Computed values

In the lab, NaNCO (R3m) at ambient pressure shows a volume of 13.93 Å³/atom (diffraction). GGA-PBEsol predicts that NaNCO [R3m] (at 2 GPa) has a volume of 13.2 Å³/atom.
PET-OMAD-S (machine-learned potential) predicts that HfPdPb [F-43m] has a volume of 21.5 Å³/atom.